Computed values

When cubic STO [Pm$\bar{3}$m] is calculated with SevenNet-0 (machine-learned potential) (remark: without LO-TO splitting), the top optical phonon is 498 cm⁻¹. Experiment gives SrTiO3 (Pm-3m) a highest zone-centre phonon of 546.1 cm⁻¹ (cubic perovskite, single crystal, 300 K, FTIR reflectivity).
We ran r2SCAN on Ba$_4$O$_{12}$SnZr$_3$ [P4/mmm] (remark: without LO-TO splitting) and found that its top optical phonon is 721 cm⁻¹.